Calculated properties

| crystal | symmetry | system | functional | remark | result | experiment |
|---|---|---|---|---|---|---|
| trigonal Co6InGa5 | P-3m1, #164 | - | r2SCAN | - | density ρ 9.24 g cm⁻³; formation energy with respect to competing phases 65 meV/atom; E_coh 3.84 eV atom⁻¹; DOS(E_F) 0.34 per eV per atom | - |
| NaAuGe | Imm2 | - | r2SCAN | - | volume per atom 20.1 Å³/atom | volume 20.09 Å³/atom (diffraction) |
| Tl2Cu2SnTe4 | Ibam | (123) surface | r2SCAN+rVV10 | - | surface energy σ 0.36 J/m^2 | - |
| orthorhombic K2Mg3SiP4 | C222, #21 | - | HSE06 | - | calculated smallest valence-to-conduction band separation at the same k-point 2.46 eV | - |
| La5Hg2 | C2/c | (100) surface | r2SCAN | - | work function φ 2.84 eV | - |
| tetragonal TiW7 | P4/mmm, #123 | (112) slab | r2SCAN | - | work function φ 4.81 eV | - |
| Lu3Au3Bi4 | I-43d | (310) surface | r2SCAN | perhaps lowered by a distortion | surface energy σ 0.74 J/m^2 | - |
| tetragonal AuZn2 | I4/mmm, #139 | - | r2SCAN | - | modulus of rigidity (G) 20 GPa; Young modulus 56 GPa | - |
| monoclinic MnSb2Se4 | C2/m, #12 | double counting: following, kelvin: 600 | r2SCAN+DMFT at 600 K, paramagnetic | - | PM-state E_gap (DMFT) 1.2 eV; largest long-lived local moment of the paramagnet along a single axis from dynamical mean-field theory 4.78 Bohr magnetons; largest equal-time local moment along one axis in DMFT 4.80 Bohr magnetons | MnSb2Se4 (C2/m): band gap 0.31 eV (powder, infrared diffuse reflectance) |
| monoclinic AuGaTeSe | Cc, #9 | (110) slab | r2SCAN+rVV10 | - | surface energy σ 0.48 J/m^2 | - |
| Mg5Ag3 | I4/mcm | (001) surface | r2SCAN | - | work function φ 3.68 eV | - |
| hexagonal Zr5CuBi3 | P63/mcm, #193 | (21-30) slab | r2SCAN+rVV10 | - | work function φ 3.99 eV | - |